| Compound | Space group | System | Method | Remark | Result | measured |
|---|---|---|---|---|---|---|
| GaSb3SeTe5 | Imm2, orthorhombic | -1% axial strain in the [010] direction | GGA-PBEsol | doubtful | electronic DOS in a window of about ±0.2 eV centered on the Fermi energy 0.467 states/eV per atom | - |
| Al4P3As | Amm2, orthorhombic | - | r²SCAN | - | hole effective mass (harmonic mean over directions) 0.325 m₀ | - |
| CdSbS2Br | C2/m, monoclinic | -3% axial strain in the [100] direction | r²SCAN | - | total energy per atom referenced to zero strain 3.110 meV atom⁻¹; σ (uniaxial, tension positive) -1.320 GPa | - |
| Bi2Te | P4/nmm, tetragonal | - | PBE+D3(BJ) | - | electronic DOS in a window of about ±0.2 eV centered on the Fermi energy 0.599 states/eV per atom | - |
| TiZrSn2O6 | P4mm, tetragonal | - | MACE-MPA-0 (machine-learned potential) | - | lowest ω_opt(Γ) (< 0 if imaginary) -25.93 cm-1 | - |
| mohite (SnCu2S3) | - | biaxially strained by -2.4% in the (001) plane | WC | - | total energy per atom referenced to zero strain 9.619 meV atom⁻¹; average of the two in-plane principal stresses (tension taken as positive) -3.229 GPa | - |
| Ni4CoSi10 | I4/m, tetragonal | biaxially strained by -2% in the (001) plane | r²SCAN | - | cell volume per atom 12.6 Å³ per atom | - |
| Sn2CaBaO6 | P4/mmm, tetragonal | - | rigid-ion Morse (force field) | - | Voigt–Reuss–Hill shear modulus 89.58 GPa; modulus of elasticity (Hill average) 225.5 GPa; elastic tensor component C11 283.1 GPa; elastic tensor component C12 96.57 GPa; elastic tensor component C13 89.29 GPa; elastic tensor component C33 286.3 GPa | - |
| calcite-type FeCO3 | - | +1.5% axial strain in the [1-100] direction | GGA-PBEsol | - | magnetic moment 0.80 μB/atom | - |
| Zr2Se3S | Cm, monoclinic | - | GFN1-xTB (tight binding) | doubtful: it relaxed to a cell whose proportions differ from the given one's by over 8% | theoretical lowest direct band-gap energy E_dir 0.101 eV | - |
| TaNb3As2Bi2 | Pmm2, orthorhombic | - | GGA-PBEsol | - | ΔE_f -0.14 eV/atom | - |
| W2VN3 | R32, rhombohedral | ordered R32 structure with 42% unlike-atom pairs | RPBE | - | electronic DOS in a window of about ±0.4 eV centered on the Fermi energy 0.485 states/eV per atom | - |
| wurtzite AlSb | - | - | GGA-PBE | - | elastic tensor component C33 104.5 GPa; elastic tensor component C44 22.95 GPa; Poisson's ratio from the Hill-averaged bulk and shear moduli 0.261; empirical-model Hv 4.255 GPa; polycrystalline longitudinal sound velocity 4.617 km/s; transverse sound velocity v_t of the polycrystalline aggregate 2.627 km/s | AlSb (F-43m): Poisson's ratio 0.268 (isotropic average of measured elastic constants), longitudinal speed of sound 4.85 km/s (298 K), transverse speed of sound 2.84 km/s; AlSb (zinc blende, F-43m): microindentation hardness 400 kgf/mm² (20 g load, PMT-3 microhardness tester) |
| Sb2Ga2PAs3 | Cm, monoclinic | - | SevenNet-0 (machine-learned potential) | - | Voigt–Reuss–Hill shear modulus 11.02 GPa; modulus of elasticity (Hill average) 30.63 GPa; Poisson's ratio from the Hill-averaged bulk and shear moduli 0.390; polycrystalline longitudinal sound velocity 3.425 km/s; transverse sound velocity v_t of the polycrystalline aggregate 1.453 km/s; θ_D^el 166.3 K | - |
| HfAl2CaO6 | P4/mmm, tetragonal | - | revPBE | - | hole effective mass (harmonic mean over directions) 0.850 m₀ | - |
| NiCoSi | F-43m, cubic | lattice parameters set to PtNiSi values | GGA-PBEsol | - | electronic DOS in a window of about ±0.2 eV centered on the Fermi energy 1.812 states/eV per atom; average band velocity magnitude at E_F 1.739 10⁵ m/s; spin polarization near E_F -71.40 %; largest atomic spin magnetic moment 1.563 μ_B | - |
| Pt3MgCaO8 | R3m, rhombohedral | - | SevenNet-0 (machine-learned potential) | - | ΔE_f -1.27 eV/atom | - |
| Sc3AlN4 | R-3m | -1% uniaxial strain along [11-20] | GGA-PBE | - | cell volume per atom 10.7 Å³ per atom | - |
| ZrSiSe4 | P-4m2, tetragonal | at 1 GPa | GGA-PBEsol | - | cell volume per atom 22.0 Å³ per atom | - |
| Al3GaN4 | P-4m2, tetragonal | at 20 GPa | GW (G0W0 from PBE) | - | theoretical lowest direct band-gap energy E_dir 4.839 eV | Al0.75Ga0.25N (alloy, wurtzite, P63mc): band gap 5.25 eV (film, 300 K, deep-UV photoluminescence) |
| 3C-SiC | - | - | r²SCAN | - | theoretical electronic band gap 1.73 eV | band gap 2.36 eV (3C, 298 K) |
| Lu2Zn17 | R-3m | - | GGA-PBEsol | - | electronic DOS in a window of about ±0.4 eV centered on the Fermi energy 0.244 states/eV per atom | - |
| Li2I3 | R-3c, rhombohedral | at 8 GPa | GGA-PBE | - | cell volume per atom 23.7 Å³ per atom | - |
| AlY2ScO6 | Cm, monoclinic | - | MACE-MPA-0 (machine-learned potential) | without LO-TO splitting | highest-frequency Γ mode without LO–TO splitting 771 cm-1 | - |
| AuCa2As | Fm-3m, cubic | biaxially strained by +3% in the (110) plane | r²SCAN | - | total energy per atom referenced to zero strain 12.83 meV atom⁻¹; average of the two in-plane principal stresses (tension taken as positive) 2.675 GPa | - |
| Sn2N | I41/amd, tetragonal | - | MACE-MPA-0 (machine-learned potential) | doubtful: it relaxed to a cell whose proportions differ from the given one's by over 8%; without LO-TO splitting | highest-frequency Γ mode without LO–TO splitting 414 cm-1 | - |
| AlScN2 | P-6m2, hexagonal | - | r²SCAN | - | unit cell dimension a 3.524 Å; lattice parameter c 4.349 Å; mass per unit volume 3.548 g/cm³; ⟨d_NN⟩ 2.035 Å; shortest distance between aluminum and a neighbouring atom 2.035 Å | - |
| AlV2Sr3O9 | Cm, monoclinic | - | PBE+U | - | unit cell dimension a 9.466 Å; unit-cell parameter b 5.494 Å; lattice parameter c 6.719 Å; angle between the a and c axes of the conventional cell 90.60 deg | - |
| Nb2O5 | Pmmn, orthorhombic | +1% axial strain in the [001] direction | HSE06@PBE | - | theoretical lowest direct band-gap energy E_dir 4.967 eV | unstrained Nb2O5 (orthorhombic T-phase, Pbam): band gap 3.42 eV (powder, UV-vis spectroscopy) |
| AlGa5P3As3 | Cm, monoclinic | +2% axial strain in the [100] direction | PET-OMat-S (machine-learned potential) | - | cell volume per atom 22.5 Å³ per atom | - |
| NaLaHf2O6 | I-42m | +2% biaxial strain in the (110) plane | GGA-PBE | - | cell volume per atom 13.9 Å³ per atom | - |
| CaF2-type CoSi2 | - | biaxially strained by -2% in the (001) plane | GGA-PBEsol | - | electronic DOS in a window of about ±0.2 eV centered on the Fermi energy 0.339 states/eV per atom; average band velocity magnitude at E_F 7.453 10⁵ m/s; total energy per atom referenced to zero strain 7.321 meV atom⁻¹; average of the two in-plane principal stresses (tension taken as positive) -4.571 GPa | - |